LuMoO4 in P-1, temperature: 300 | Boltzmann equation in PET-MAD, on a structure that the potential relaxed and DFT didn't | directionally averaged lattice contribution to the thermal conductivity at 300 K (MLFF + BTE) 7.22 W/(m K) | κL along the highest-κL direction (BTE, MLIP, 300 K) 8.77 W/(m K) | phonon thermal conductivity κph in the direction where it is lowest, from the Boltzmann equation with an ML potential at 300 K 5.24 W/(m K) | ratio of κL along the most conductive direction to that along the least conductive at 300 K (Boltzmann transport, ML interatomic potential) 1.67 | isotopically pure mean κL at 300 K (MLIP, BTE) 7.26 W/(m K) | MLIP-predicted mean relative line width of the phonon modes at 300 K from the Peierls-Boltzmann equation 1.56 %
CdTe in No. 216, temperature: 300 | Boltzmann equation in PET-MAD, on a structure that the potential relaxed and DFT didn't | directionally averaged lattice contribution to the thermal conductivity at 300 K (MLFF + BTE) 5.41 W/(m K) | κL along the highest-κL direction (BTE, MLIP, 300 K) 5.41 W/(m K) | phonon thermal conductivity κph in the direction where it is lowest, from the Boltzmann equation with an ML potential at 300 K 5.41 W/(m K) | ratio of κL along the most conductive direction to that along the least conductive at 300 K (Boltzmann transport, ML interatomic potential) 1.00 | isotopically pure mean κL at 300 K (MLIP, BTE) 5.52 W/(m K) | MLIP-predicted mean relative line width of the phonon modes at 300 K from the Peierls-Boltzmann equation 3.45 %; vs experiment: thermal conductivity 7.5 W/(m K) (300 K)
CLu2N2O2 in No. 164, temperature: 300 | Boltzmann equation in PET-MAD, on a structure that the potential relaxed and DFT didn't | directionally averaged lattice contribution to the thermal conductivity at 300 K (MLFF + BTE) 6.72 W/(m K) | κL along the highest-κL direction (BTE, MLIP, 300 K) 7.71 W/(m K) | phonon thermal conductivity κph in the direction where it is lowest, from the Boltzmann equation with an ML potential at 300 K 4.75 W/(m K) | ratio of κL along the most conductive direction to that along the least conductive at 300 K (Boltzmann transport, ML interatomic potential) 1.62 | isotopically pure mean κL at 300 K (MLIP, BTE) 6.74 W/(m K) | MLIP-predicted mean relative line width of the phonon modes at 300 K from the Peierls-Boltzmann equation 2.55 %
Ni3O6Te in No. 206, temperature: 300 | Boltzmann equation in PET-OMat, on a structure that the potential relaxed and DFT didn't | directionally averaged lattice contribution to the thermal conductivity at 300 K (MLFF + BTE) 5.57 W/(m K) | κL along the highest-κL direction (BTE, MLIP, 300 K) 5.57 W/(m K) | phonon thermal conductivity κph in the direction where it is lowest, from the Boltzmann equation with an ML potential at 300 K 5.57 W/(m K) | ratio of κL along the most conductive direction to that along the least conductive at 300 K (Boltzmann transport, ML interatomic potential) 1.00 | isotopically pure mean κL at 300 K (MLIP, BTE) 5.59 W/(m K) | MLIP-predicted mean relative line width of the phonon modes at 300 K from the Peierls-Boltzmann equation 2.87 %
O6Si2Zr in No. 15, temperature: 300 | Boltzmann equation in PET-MAD, on a structure that the potential relaxed and DFT didn't | directionally averaged lattice contribution to the thermal conductivity at 300 K (MLFF + BTE) 7.92 W/(m K) | κL along the highest-κL direction (BTE, MLIP, 300 K) 11.14 W/(m K) | phonon thermal conductivity κph in the direction where it is lowest, from the Boltzmann equation with an ML potential at 300 K 5.82 W/(m K) | ratio of κL along the most conductive direction to that along the least conductive at 300 K (Boltzmann transport, ML interatomic potential) 1.91 | isotopically pure mean κL at 300 K (MLIP, BTE) 7.98 W/(m K) | MLIP-predicted mean relative line width of the phonon modes at 300 K from the Peierls-Boltzmann equation 1.34 %
CdS in No. 186, temperature: 300 | Boltzmann equation in PET-MAD, on a structure that the potential relaxed and DFT didn't | directionally averaged lattice contribution to the thermal conductivity at 300 K (MLFF + BTE) 12.36 W/(m K) | κL along the highest-κL direction (BTE, MLIP, 300 K) 13.31 W/(m K) | phonon thermal conductivity κph in the direction where it is lowest, from the Boltzmann equation with an ML potential at 300 K 11.88 W/(m K) | ratio of κL along the most conductive direction to that along the least conductive at 300 K (Boltzmann transport, ML interatomic potential) 1.12 | isotopically pure mean κL at 300 K (MLIP, BTE) 12.91 W/(m K) | MLIP-predicted mean relative line width of the phonon modes at 300 K from the Peierls-Boltzmann equation 0.98 %; vs experiment: CdS (hexagonal, P63mc): thermal conductivity 15.9 W/(m K) (single crystal, 298 K)
SiSb in C2/m, temperature: 300 | Boltzmann equation in PET-MAD, on a structure that the potential relaxed and DFT didn't | directionally averaged lattice contribution to the thermal conductivity at 300 K (MLFF + BTE) 14.32 W/(m K) | κL along the highest-κL direction (BTE, MLIP, 300 K) 30.48 W/(m K) | phonon thermal conductivity κph in the direction where it is lowest, from the Boltzmann equation with an ML potential at 300 K 0.68 W/(m K) | ratio of κL along the most conductive direction to that along the least conductive at 300 K (Boltzmann transport, ML interatomic potential) 44.65 | isotopically pure mean κL at 300 K (MLIP, BTE) 14.64 W/(m K) | MLIP-predicted mean relative line width of the phonon modes at 300 K from the Peierls-Boltzmann equation 0.40 %
α-O8P2Zn3 in No. 15, temperature: 300 | Boltzmann equation in PET-OMat, on a structure that the potential relaxed and DFT didn't | directionally averaged lattice contribution to the thermal conductivity at 300 K (MLFF + BTE) 2.55 W/(m K) | κL along the highest-κL direction (BTE, MLIP, 300 K) 2.75 W/(m K) | phonon thermal conductivity κph in the direction where it is lowest, from the Boltzmann equation with an ML potential at 300 K 2.24 W/(m K) | ratio of κL along the most conductive direction to that along the least conductive at 300 K (Boltzmann transport, ML interatomic potential) 1.23 | isotopically pure mean κL at 300 K (MLIP, BTE) 2.57 W/(m K) | MLIP-predicted mean relative line width of the phonon modes at 300 K from the Peierls-Boltzmann equation 3.12 %
orthorhombic GeS, temperature: 300 | Boltzmann equation in PET-OMAD, on a structure that the potential relaxed and DFT didn't | directionally averaged lattice contribution to the thermal conductivity at 300 K (MLFF + BTE) 3.12 W/(m K) | κL along the highest-κL direction (BTE, MLIP, 300 K) 5.71 W/(m K) | phonon thermal conductivity κph in the direction where it is lowest, from the Boltzmann equation with an ML potential at 300 K 1.48 W/(m K) | ratio of κL along the most conductive direction to that along the least conductive at 300 K (Boltzmann transport, ML interatomic potential) 3.85 | isotopically pure mean κL at 300 K (MLIP, BTE) 3.23 W/(m K) | MLIP-predicted mean relative line width of the phonon modes at 300 K from the Peierls-Boltzmann equation 2.00 %; vs experiment: thermal conductivity 2 W/(m K) (single crystal, 298 K, approximate)
stannite CdCu2S4Sn in No. 121, temperature: 300 | Boltzmann equation in PET-MAD, on a structure that the potential relaxed and DFT didn't | directionally averaged lattice contribution to the thermal conductivity at 300 K (MLFF + BTE) 5.68 W/(m K) | κL along the highest-κL direction (BTE, MLIP, 300 K) 5.91 W/(m K) | phonon thermal conductivity κph in the direction where it is lowest, from the Boltzmann equation with an ML potential at 300 K 5.21 W/(m K) | ratio of κL along the most conductive direction to that along the least conductive at 300 K (Boltzmann transport, ML interatomic potential) 1.14 | isotopically pure mean κL at 300 K (MLIP, BTE) 5.74 W/(m K) | MLIP-predicted mean relative line width of the phonon modes at 300 K from the Peierls-Boltzmann equation 2.42 %
cuprite (Cu2O), temperature: 300 | Boltzmann equation in PET-MAD, on a structure that the potential relaxed and DFT didn't | directionally averaged lattice contribution to the thermal conductivity at 300 K (MLFF + BTE) 4.37 W/(m K) | κL along the highest-κL direction (BTE, MLIP, 300 K) 4.37 W/(m K) | phonon thermal conductivity κph in the direction where it is lowest, from the Boltzmann equation with an ML potential at 300 K 4.37 W/(m K) | ratio of κL along the most conductive direction to that along the least conductive at 300 K (Boltzmann transport, ML interatomic potential) 1.00 | isotopically pure mean κL at 300 K (MLIP, BTE) 4.43 W/(m K) | MLIP-predicted mean relative line width of the phonon modes at 300 K from the Peierls-Boltzmann equation 4.12 %; vs experiment: thermal conductivity 5.58 W/(m K) (cuprite, 299 K)
chalcopyrite As2MgSi, temperature: 300 | Boltzmann equation in PET-MAD, on a structure that the potential relaxed and DFT didn't | directionally averaged lattice contribution to the thermal conductivity at 300 K (MLFF + BTE) 25.43 W/(m K) | κL along the highest-κL direction (BTE, MLIP, 300 K) 25.62 W/(m K) | phonon thermal conductivity κph in the direction where it is lowest, from the Boltzmann equation with an ML potential at 300 K 25.33 W/(m K) | ratio of κL along the most conductive direction to that along the least conductive at 300 K (Boltzmann transport, ML interatomic potential) 1.01 | isotopically pure mean κL at 300 K (MLIP, BTE) 25.72 W/(m K) | MLIP-predicted mean relative line width of the phonon modes at 300 K from the Peierls-Boltzmann equation 0.51 %
O3Y2 in No. 206, temperature: 300 | Boltzmann equation in PET-OMat, on a structure that the potential relaxed and DFT didn't | directionally averaged lattice contribution to the thermal conductivity at 300 K (MLFF + BTE) 11.23 W/(m K) | κL along the highest-κL direction (BTE, MLIP, 300 K) 11.23 W/(m K) | phonon thermal conductivity κph in the direction where it is lowest, from the Boltzmann equation with an ML potential at 300 K 11.23 W/(m K) | ratio of κL along the most conductive direction to that along the least conductive at 300 K (Boltzmann transport, ML interatomic potential) 1.00 | isotopically pure mean κL at 300 K (MLIP, BTE) 11.23 W/(m K) | MLIP-predicted mean relative line width of the phonon modes at 300 K from the Peierls-Boltzmann equation 1.60 %; vs experiment: thermal conductivity 13.5 W/(m K) (cubic, single crystal, 300 K)
Sn8Te7S in R3m, temperature: 300 | Boltzmann equation in PET-MAD, on a structure that the potential relaxed and DFT didn't | directionally averaged lattice contribution to the thermal conductivity at 300 K (MLFF + BTE) 1.17 W/(m K) | κL along the highest-κL direction (BTE, MLIP, 300 K) 1.19 W/(m K) | phonon thermal conductivity κph in the direction where it is lowest, from the Boltzmann equation with an ML potential at 300 K 1.15 W/(m K) | ratio of κL along the most conductive direction to that along the least conductive at 300 K (Boltzmann transport, ML interatomic potential) 1.03 | isotopically pure mean κL at 300 K (MLIP, BTE) 1.18 W/(m K) | MLIP-predicted mean relative line width of the phonon modes at 300 K from the Peierls-Boltzmann equation 3.79 %
Ga2O3 in No. 12, temperature: 300 | Boltzmann equation in PET-MAD, on a structure that the potential relaxed and DFT didn't | directionally averaged lattice contribution to the thermal conductivity at 300 K (MLFF + BTE) 16.87 W/(m K) | κL along the highest-κL direction (BTE, MLIP, 300 K) 21.13 W/(m K) | phonon thermal conductivity κph in the direction where it is lowest, from the Boltzmann equation with an ML potential at 300 K 12.28 W/(m K) | ratio of κL along the most conductive direction to that along the least conductive at 300 K (Boltzmann transport, ML interatomic potential) 1.72 | isotopically pure mean κL at 300 K (MLIP, BTE) 17.04 W/(m K) | MLIP-predicted mean relative line width of the phonon modes at 300 K from the Peierls-Boltzmann equation 1.39 %; vs experiment: Ga2O3 (β, C2/m): thermal conductivity 21 W/(m K)
Ca4TeSe3 in R3m, temperature: 300 | Boltzmann equation in PET-MAD, on a structure that the potential relaxed and DFT didn't | directionally averaged lattice contribution to the thermal conductivity at 300 K (MLFF + BTE) 3.45 W/(m K) | κL along the highest-κL direction (BTE, MLIP, 300 K) 4.28 W/(m K) | phonon thermal conductivity κph in the direction where it is lowest, from the Boltzmann equation with an ML potential at 300 K 1.77 W/(m K) | ratio of κL along the most conductive direction to that along the least conductive at 300 K (Boltzmann transport, ML interatomic potential) 2.42 | isotopically pure mean κL at 300 K (MLIP, BTE) 3.53 W/(m K) | MLIP-predicted mean relative line width of the phonon modes at 300 K from the Peierls-Boltzmann equation 1.40 %
CMgO3 in No. 167, temperature: 300 | Boltzmann equation in PET-OMat, on a structure that the potential relaxed and DFT didn't | directionally averaged lattice contribution to the thermal conductivity at 300 K (MLFF + BTE) 14.79 W/(m K) | κL along the highest-κL direction (BTE, MLIP, 300 K) 14.95 W/(m K) | phonon thermal conductivity κph in the direction where it is lowest, from the Boltzmann equation with an ML potential at 300 K 14.71 W/(m K) | ratio of κL along the most conductive direction to that along the least conductive at 300 K (Boltzmann transport, ML interatomic potential) 1.02 | isotopically pure mean κL at 300 K (MLIP, BTE) 15.16 W/(m K) | MLIP-predicted mean relative line width of the phonon modes at 300 K from the Peierls-Boltzmann equation 1.08 %; vs experiment: thermal conductivity 5.83 W/(m K) (magnesite)
CdGeP2 in No. 122, temperature: 300 | Boltzmann equation in PET-MAD, on a structure that the potential relaxed and DFT didn't | directionally averaged lattice contribution to the thermal conductivity at 300 K (MLFF + BTE) 13.25 W/(m K) | κL along the highest-κL direction (BTE, MLIP, 300 K) 13.47 W/(m K) | phonon thermal conductivity κph in the direction where it is lowest, from the Boltzmann equation with an ML potential at 300 K 12.79 W/(m K) | ratio of κL along the most conductive direction to that along the least conductive at 300 K (Boltzmann transport, ML interatomic potential) 1.05 | isotopically pure mean κL at 300 K (MLIP, BTE) 13.72 W/(m K) | MLIP-predicted mean relative line width of the phonon modes at 300 K from the Peierls-Boltzmann equation 0.80 %; vs experiment: thermal conductivity 11 W/(m K) (300 K)
NaGd2Te3 in Immm, temperature: 300 | Boltzmann equation in PET-OMat, on a structure that the potential relaxed and DFT didn't (remark: without scattering by electrons or spins; metallic, and in good metals electrons carry most of the heat; the lattice part leaves out scattering by electrons, so may be too high) | directionally averaged lattice contribution to the thermal conductivity at 300 K (MLFF + BTE) 5.30 W/(m K) | κL along the highest-κL direction (BTE, MLIP, 300 K) 7.22 W/(m K) | phonon thermal conductivity κph in the direction where it is lowest, from the Boltzmann equation with an ML potential at 300 K 3.51 W/(m K) | ratio of κL along the most conductive direction to that along the least conductive at 300 K (Boltzmann transport, ML interatomic potential) 2.06 | isotopically pure mean κL at 300 K (MLIP, BTE) 5.37 W/(m K) | a-axis lattice thermal conductivity at 300 K (BTE, machine-learned potential) 5.16 W/(m K)
AlBF2O3Sr in No. 190, temperature: 300 | Boltzmann equation in PET-MAD, on a structure that the potential relaxed and DFT didn't | directionally averaged lattice contribution to the thermal conductivity at 300 K (MLFF + BTE) 2.32 W/(m K) | κL along the highest-κL direction (BTE, MLIP, 300 K) 2.38 W/(m K) | phonon thermal conductivity κph in the direction where it is lowest, from the Boltzmann equation with an ML potential at 300 K 2.20 W/(m K) | ratio of κL along the most conductive direction to that along the least conductive at 300 K (Boltzmann transport, ML interatomic potential) 1.08 | isotopically pure mean κL at 300 K (MLIP, BTE) 2.40 W/(m K) | MLIP-predicted mean relative line width of the phonon modes at 300 K from the Peierls-Boltzmann equation 3.49 %
ordered Cd0.25Zn0.75S in No. 121, temperature: 300 | Boltzmann equation in PET-MAD, on a structure that the potential relaxed and DFT didn't | directionally averaged lattice contribution to the thermal conductivity at 300 K (MLFF + BTE) 12.14 W/(m K) | κL along the highest-κL direction (BTE, MLIP, 300 K) 12.72 W/(m K) | phonon thermal conductivity κph in the direction where it is lowest, from the Boltzmann equation with an ML potential at 300 K 10.97 W/(m K) | ratio of κL along the most conductive direction to that along the least conductive at 300 K (Boltzmann transport, ML interatomic potential) 1.16 | isotopically pure mean κL at 300 K (MLIP, BTE) 12.83 W/(m K) | MLIP-predicted mean relative line width of the phonon modes at 300 K from the Peierls-Boltzmann equation 1.49 %
Dy2MnO6Pd in No. 14, temperature: 300 | Boltzmann equation in PET-OMat, on a structure that the potential relaxed and DFT didn't (remark: without scattering by spins) | directionally averaged lattice contribution to the thermal conductivity at 300 K (MLFF + BTE) 2.28 W/(m K) | κL along the highest-κL direction (BTE, MLIP, 300 K) 2.57 W/(m K) | phonon thermal conductivity κph in the direction where it is lowest, from the Boltzmann equation with an ML potential at 300 K 1.90 W/(m K) | ratio of κL along the most conductive direction to that along the least conductive at 300 K (Boltzmann transport, ML interatomic potential) 1.35 | isotopically pure mean κL at 300 K (MLIP, BTE) 2.28 W/(m K) | a-axis lattice thermal conductivity at 300 K (BTE, machine-learned potential) 2.33 W/(m K)
Cd2O7Ta2 in No. 227, temperature: 300 | Boltzmann equation in PET-MAD, on a structure that the potential relaxed and DFT didn't | directionally averaged lattice contribution to the thermal conductivity at 300 K (MLFF + BTE) 2.50 W/(m K) | κL along the highest-κL direction (BTE, MLIP, 300 K) 2.50 W/(m K) | phonon thermal conductivity κph in the direction where it is lowest, from the Boltzmann equation with an ML potential at 300 K 2.50 W/(m K) | ratio of κL along the most conductive direction to that along the least conductive at 300 K (Boltzmann transport, ML interatomic potential) 1.00 | isotopically pure mean κL at 300 K (MLIP, BTE) 2.51 W/(m K) | MLIP-predicted mean relative line width of the phonon modes at 300 K from the Peierls-Boltzmann equation 4.69 %
MgS in No. 216, temperature: 300 | Boltzmann equation in PET-MAD, on a structure that the potential relaxed and DFT didn't | directionally averaged lattice contribution to the thermal conductivity at 300 K (MLFF + BTE) 47.39 W/(m K) | κL along the highest-κL direction (BTE, MLIP, 300 K) 47.39 W/(m K) | phonon thermal conductivity κph in the direction where it is lowest, from the Boltzmann equation with an ML potential at 300 K 47.39 W/(m K) | ratio of κL along the most conductive direction to that along the least conductive at 300 K (Boltzmann transport, ML interatomic potential) 1.00 | isotopically pure mean κL at 300 K (MLIP, BTE) 50.36 W/(m K) | MLIP-predicted mean relative line width of the phonon modes at 300 K from the Peierls-Boltzmann equation 0.60 %
Mg2InSbO6 in R3, temperature: 300 | Boltzmann equation in PET-MAD, on a structure that the potential relaxed and DFT didn't | directionally averaged lattice contribution to the thermal conductivity at 300 K (MLFF + BTE) 9.83 W/(m K) | κL along the highest-κL direction (BTE, MLIP, 300 K) 9.84 W/(m K) | phonon thermal conductivity κph in the direction where it is lowest, from the Boltzmann equation with an ML potential at 300 K 9.79 W/(m K) | ratio of κL along the most conductive direction to that along the least conductive at 300 K (Boltzmann transport, ML interatomic potential) 1.01 | isotopically pure mean κL at 300 K (MLIP, BTE) 9.89 W/(m K) | MLIP-predicted mean relative line width of the phonon modes at 300 K from the Peierls-Boltzmann equation 1.31 %
Cu4ZrTe4 in P-43m, temperature: 300 | Boltzmann equation in PET-MAD, on a structure that the potential relaxed and DFT didn't | directionally averaged lattice contribution to the thermal conductivity at 300 K (MLFF + BTE) 3.72 W/(m K) | κL along the highest-κL direction (BTE, MLIP, 300 K) 3.72 W/(m K) | phonon thermal conductivity κph in the direction where it is lowest, from the Boltzmann equation with an ML potential at 300 K 3.72 W/(m K) | ratio of κL along the most conductive direction to that along the least conductive at 300 K (Boltzmann transport, ML interatomic potential) 1.00 | isotopically pure mean κL at 300 K (MLIP, BTE) 3.75 W/(m K) | MLIP-predicted mean relative line width of the phonon modes at 300 K from the Peierls-Boltzmann equation 3.00 %
Cu2SiS3 in Cc, temperature: 300 | Boltzmann equation in PET-MAD, on a structure that the potential relaxed and DFT didn't | directionally averaged lattice contribution to the thermal conductivity at 300 K (MLFF + BTE) 2.83 W/(m K) | κL along the highest-κL direction (BTE, MLIP, 300 K) 3.32 W/(m K) | phonon thermal conductivity κph in the direction where it is lowest, from the Boltzmann equation with an ML potential at 300 K 2.28 W/(m K) | ratio of κL along the most conductive direction to that along the least conductive at 300 K (Boltzmann transport, ML interatomic potential) 1.46 | isotopically pure mean κL at 300 K (MLIP, BTE) 2.84 W/(m K) | MLIP-predicted mean relative line width of the phonon modes at 300 K from the Peierls-Boltzmann equation 4.74 %; vs experiment: thermal conductivity 1.2 W/(m K) (low-temperature allotrope, polycrystal, 298 K)
HgFe2O4 in Fd-3m, temperature: 300 | Boltzmann equation in PET-OMat, on a structure that the potential relaxed and DFT didn't (remark: without scattering by spins) | directionally averaged lattice contribution to the thermal conductivity at 300 K (MLFF + BTE) 3.27 W/(m K) | κL along the highest-κL direction (BTE, MLIP, 300 K) 3.27 W/(m K) | phonon thermal conductivity κph in the direction where it is lowest, from the Boltzmann equation with an ML potential at 300 K 3.27 W/(m K) | ratio of κL along the most conductive direction to that along the least conductive at 300 K (Boltzmann transport, ML interatomic potential) 1.00 | isotopically pure mean κL at 300 K (MLIP, BTE) 3.31 W/(m K) | a-axis lattice thermal conductivity at 300 K (BTE, machine-learned potential) 3.27 W/(m K)
Ga2SiSe in I-42d, temperature: 300, grain: 20 | Boltzmann equation in PET-MAD, on a structure that the potential relaxed and DFT didn't | directionally averaged lattice contribution to the thermal conductivity at 300 K (MLFF + BTE) 10.33 W/(m K) | κL along the highest-κL direction (BTE, MLIP, 300 K) 10.72 W/(m K) | phonon thermal conductivity κph in the direction where it is lowest, from the Boltzmann equation with an ML potential at 300 K 9.55 W/(m K) | ratio of κL along the most conductive direction to that along the least conductive at 300 K (Boltzmann transport, ML interatomic potential) 1.12 | isotopically pure mean κL at 300 K (MLIP, BTE) 10.53 W/(m K) | MLIP-predicted mean relative line width of the phonon modes at 300 K from the Peierls-Boltzmann equation 0.90 %
CaO8V3 in No. 11, temperature: 300, grain: 50 | Boltzmann equation in PET-OMat, on a structure that the potential relaxed and DFT didn't (remark: without scattering by spins) | directionally averaged lattice contribution to the thermal conductivity at 300 K (MLFF + BTE) 2.59 W/(m K) | κL along the highest-κL direction (BTE, MLIP, 300 K) 4.05 W/(m K) | phonon thermal conductivity κph in the direction where it is lowest, from the Boltzmann equation with an ML potential at 300 K 1.43 W/(m K) | ratio of κL along the most conductive direction to that along the least conductive at 300 K (Boltzmann transport, ML interatomic potential) 2.82 | isotopically pure mean κL at 300 K (MLIP, BTE) 2.60 W/(m K) | a-axis lattice thermal conductivity at 300 K (BTE, machine-learned potential) 1.50 W/(m K)
MgHfO3 in R3c, temperature: 300 | Boltzmann equation in PET-MAD, on a structure that the potential relaxed and DFT didn't | directionally averaged lattice contribution to the thermal conductivity at 300 K (MLFF + BTE) 12.00 W/(m K) | κL along the highest-κL direction (BTE, MLIP, 300 K) 13.74 W/(m K) | phonon thermal conductivity κph in the direction where it is lowest, from the Boltzmann equation with an ML potential at 300 K 11.14 W/(m K) | ratio of κL along the most conductive direction to that along the least conductive at 300 K (Boltzmann transport, ML interatomic potential) 1.23 | isotopically pure mean κL at 300 K (MLIP, BTE) 12.10 W/(m K) | MLIP-predicted mean relative line width of the phonon modes at 300 K from the Peierls-Boltzmann equation 1.39 %
Ca2F2O2 in No. 12, temperature: 300 | Boltzmann equation in PET-MAD, on a structure that the potential relaxed and DFT didn't | directionally averaged lattice contribution to the thermal conductivity at 300 K (MLFF + BTE) 8.47 W/(m K) | κL along the highest-κL direction (BTE, MLIP, 300 K) 9.60 W/(m K) | phonon thermal conductivity κph in the direction where it is lowest, from the Boltzmann equation with an ML potential at 300 K 7.09 W/(m K) | ratio of κL along the most conductive direction to that along the least conductive at 300 K (Boltzmann transport, ML interatomic potential) 1.35 | isotopically pure mean κL at 300 K (MLIP, BTE) 8.53 W/(m K) | MLIP-predicted mean relative line width of the phonon modes at 300 K from the Peierls-Boltzmann equation 2.17 %